First-principles data

Q: What does DFT-LDA give for Pt2GeSi (Pmn2_1)?
A: The density of states within about 0.2 eV of the Fermi level is 0.236 states/eV per atom.

Q: What does GGA-PBE give for the (11-20) facet of intermetallic PdNiBi2 (P-3m1) (8.5 Å slab)?
A: The surface energy is 0.7 J/m2.

Task: estimate the PET-OMat-S (machine-learned potential) result for Ag substituting for Bi in LiBi (P4/mmm) (1 in 16).
Answer: substitution energy 0.1 eV

Q: What does r²SCAN give for a neutral O vacancy (site 6 of 6) in monoclinic WO3 (P21/c) (32-atom cell) (remark: doubtful: the result may have an error that comes from the set-up or the analysis)?
A: The mean outward shift of the defect site's first shell of neighbours is 0.230 Å.

Q: What does rSCAN give for R8 Ge (R-3)?
A: The density of states within about 0.4 eV of the Fermi level is 0.102 states/eV per atom.

Task: estimate the HSE06@PBE result for a two-dimensional crystal of W2SSe3 (Pmn2_1) (1 ML) (remark: doubtful).
Answer: electron affinity 3.4 eV

Q: What does DFT-LDA give for a sheet of MoReS4 (C2/m) (1 layer)?
A: The cleavage energy is 0.4 J/m2.

Q: What does r2SCAN+SOC give for a Cu-on-Rh substitution (Cu_Rh) in B2 RhAl (Pm-3m) (1 out of 16)?
A: The density of states within about 0.4 eV of the Fermi level is 0.327 states/eV per atom.

Q: What does MACE-MPA-0+D3(BJ) (machine-learned potential) give for NaSbTeSe (P2/m)?
A: The transverse speed of sound in a polycrystal is 1.917 km/s and the elastic Debye temperature is 209.8 K.

Task: estimate the GGA-PBE result for the (11-20) facet of CuInPI (R3m) (14.5 Å slab).
Answer: electron affinity 3.9 eV

Task: estimate the GGA-PBEsol result for the (11-20) facet of InGaPAs (P3m1) (4.1 Å slab).
Answer: ionization potential 5.5 eV

In experiments on BN (hexagonal, P63/mmc), the band gap is 5.9 eV (monolayer, 298 K, approximate value).
Task: estimate the non-SCC DFTB+LJ (tight binding) result for a two-dimensional crystal of BN (Fmm2) (3-layer slab).
Answer: calculated band gap 3.8 eV

Q: What does MACE-MPA-0 (machine-learned potential) give for a neutral O vacancy (V_O) (site 2 of 5) in triclinic CaGe2O5 (32-site supercell, all Δμ = 0 relative to the elemental phases) (remark: doubtful)?
A: The formation energy is 3.7 eV.

Task: estimate the DFT-LDA result for the (101) facet of CuAl2-type Ta2Ni (I4/mcm) (7.5 Å slab).
Answer: mean distance to the nearest neighbour 2.486 Å, distance between the film's outermost nuclei 5.938 Å and shortest distance between two atoms 2.359 Å

Q: What does HSE give for a two-dimensional crystal of CdPSe3 (R-3) (1 ML)?
A: The ionization potential is 6.3 eV.

Task: estimate the GGA-PBEsol result for the (100) facet of hafnium zirconium titanium nitride HfZrTi2N2 (Cmmm) (7.0 Å slab).
Answer: surface energy 2.2 J/m2

Task: estimate the r²SCAN result for an Au-on-Pd substitution (Au_Pd) in C15 Laves phase BaPd2 (1 out of 16).
Answer: lattice constant a 8.041 Å, mean distance from the doped site to its 6 nearest neighbours 2.841 Å and change in volume per atom 0.819 %

In experiments on HfTiO4 (orthorhombic, Pbcn), the optical gap is 3.42 eV (film, annealed, indirect allowed transition, XPS Hf:Ti 0.38:0.62, optical absorption).
Q: What does HSEsol give for HfTiO4 (I-4m2)?
A: The calculated band gap is 3.8 eV.

Task: estimate the GGA-PBE result for the tantalum sulfide TaS2 (R-3m).
Answer: density of states within about 0.2 eV of the Fermi level 0.475 states/eV per atom

Task: estimate the DFT-LDA result for the (100) facet of titanium niobium oxide TiNbO4 (I-4m2) (5.9 Å slab).
Answer: density of states within about 0.2 eV of the Fermi level 0.407 states/eV per atom, spin polarisation near the Fermi level 17.07 % and largest spin moment on one atom 0.242 μB

Q: What does DFT-LDA give for the strontium calcium oxide Sr3Ca2O5 (C2/m)?
A: The lattice constant a is 11.57 Å, the lattice constant b is 3.494 Å and the lattice constant c is 8.583 Å.

In the lab, the (001) surface of TaC (Fm-3m) shows a work function of 4.3 eV ((001) face, experiment quoted from Aizawa).
Task: estimate the WC result for the (001) facet of rock-salt TaC (Fm-3m) (9.0 Å slab).
Answer: work function 3.6 eV

Task: estimate the HSE06+D3(BJ) result for the (010) facet of B3AlP2As2 (Cm) (3.4 Å slab).
Answer: calculated band gap 2.1 eV

Measurements on NiFe (tetrataenite, P4/mmm) find a density of 8.275 g/cm³ (calculated from cell).
Task: estimate the GGA-PBEsol result for intermetallic NiFe (R-3m).
Answer: lattice constant a 2.469 Å, lattice constant c 12.21 Å, density 8.855 g/cm³, mean distance to the nearest neighbour 2.469 Å and shortest distance between two atoms 2.469 Å

Task: estimate the TPSS result for C15 TaV2 (Fd-3m) (remark: doubtful).
Answer: density of states within about 0.4 eV of the Fermi level 1.020 states/eV per atom

Q: What does DFT-LDA give for the (110) facet of intermetallic FeAl (Pm-3m) (4.0 Å slab)?
A: The density of states within about 0.2 eV of the Fermi level is 1.085 states/eV per atom, the spin polarisation near the Fermi level is -56.96 % and the largest spin moment on one atom is 1.868 μB.

Q: What does r²SCAN give for the (100) facet of magnesium nickel phosphide MgNi2P (Pnma) (12.8 Å slab)?
A: The work function is 3.4 eV.

Q: What does GGA-PBEsol give for the (10-10) surface of Sc2GaN3 (P-3m1) (8.1 Å film)?
A: The calculated smallest direct gap is 0.944 eV.

Experiment gives bulk Al2O3 (θ, C2/m) a band gap of 7.4 eV.
Task: estimate the GGA-PBE result for the (110) facet of θ-Al2O3 (5.7 Å slab).
Answer: calculated band gap 3.9 eV

Task: estimate the vdW-DF-C09 result for a Cu-on-Pt substitution (Cu_Pt) in platinum nickel silicide PtNiSi (F-43m) (1 out of 8).
Answer: density of states within about 0.4 eV of the Fermi level 0.475 states/eV per atom

As measured, bulk Ag2S (α, P21/c) has a band gap of 0.9 eV (bulk, approximate value).
Q: What does r²SCAN give for the (100) surface of Ag2S (Cmcm) (4.6 Å film)?
A: The calculated smallest direct gap is 2.463 eV.

Q: What does revPBE give for the (001) facet of alpha-Sn (H-passivated thin film, t = 10.0 Å)?
A: The ionization potential is 4.7 eV.